Calculated properties

Within r2SCAN meta-GGA, MgHgSi2As4 (I-4, tetragonal) is found to have a zz component of the Hg electric-field-gradient tensor in its principal axis system of 10.6 ×10²¹ V/m² and an EFG asymmetry parameter η at the Hg site of 0.00.
CoNi6Rh2 (C2/m) was studied in r2SCAN+SOC, where its m_orb(Co) for M ∥ [2 0 −3] equals 0.088 μB, its m_orb(Rh) for M ∥ [2 0 −3] equals 0.047 μB and its Rh orbital moment for magnetization along the b axis equals 0.045 μB.
Sr3RhO6 (C2/m) was studied in r2SCAN+SOC, where its Rh orbital moment for magnetization along [0.09 1 −0.19] equals 0.009 μB and its Rh orbital moment for magnetization along [1 −0.24 0.73] equals 0.011 μB.
Within r2SCAN meta-GGA, CuGeIrS4 (Imma, orthorhombic) is found to have a zz component of the Ir electric-field-gradient tensor in its principal axis system of -8.37 ×10²¹ V/m², an EFG asymmetry parameter η at the Ir site of 0.84, a magnitude of CQ(Ir) of 165 MHz and a highest ν_NQR(Ir) of 91.6 MHz.
CaBiF6 (R-3) was studied in HSE06 hybrid DFT, where its calculated energy band gap equals 1.54 eV.
Zn2VWO6 (P2_1/c, monoclinic) was studied in r2SCAN+U shifted to the HSE06 gap, where its photon energy at which the direct absorption coefficient reaches 10 μm⁻¹ equals 1.80 eV.
Mg4PdAg2Au (R-3m) was studied in r2SCAN meta-GGA, where its zz component of the Au electric-field-gradient tensor in its principal axis system equals 2.73 ×10²¹ V/m², its EFG asymmetry parameter η at the Au site equals 0.00, its magnitude of CQ(Au) equals 36.1 MHz and its highest ν_NQR(Au) equals 18.0 MHz.
Ho-site Mg (MgHo) in M-HoTaO4 was studied in r2SCAN with HSE06 band edges, where its ZPL position for electron capture by a center of charge 0 equals 4.84 eV, its structural relaxation energy after a defect of charge 0 captures an electron equals 1.43 eV, its mean energy of the phonons coupled to electron capture by a center of charge 0 equals 44 meV, its lower-bound Huang-Rhys factor for capture of an electron by the defect with charge 0 equals 32.6, its classical barrier height Eb for radiationless electron capture at defect charge 0 equals 2.03 eV and its PL peak position for radiative electron capture by the 0 charge state equals 3.41 eV.
Within GW (G0W0@r2SCAN), Cu2ZnGeSe2S2 (Fmm2, orthorhombic) is found to have a calculated energy band gap of 1.11 eV. As measured, Cu2ZnGeSe2S2 (alloy, I-4) has a band gap of 1.69 eV (film, external quantum efficiency edge).
Within r2SCAN+SOC, Co3Ni4Ir (C2/m) is found to have an anisotropy constant K of 1.76 MJ/m³, a magnetic anisotropy ΔE of 0.14 meV per magnetic atom, a magnetocrystalline anisotropy field μ₀H_A of 3.7 T, a magnetic hardness parameter κ of 1.26 and an upper bound on (BH)_max of 278 kJ/m³.
Within r2SCAN+SOC, holes in In2P2O7 (P21/c) (remark: The holes are so heavy that they may hop rather than move in bands, which the calculation assumes) is found to have a maximum PF/τ at 900 K of 13 ×10¹⁰ W/(m K² s).
MgCN2 (P6_3/mmc, hexagonal) (at 300 kelvin) was studied in r2SCAN meta-GGA, where its phonon thermal conductivity along the a axis equals 28 W/(m·K), its LTC along the b-axis equals 28 W/(m·K) and its lattice thermal conductivity κl in the c direction equals 25 W/(m·K).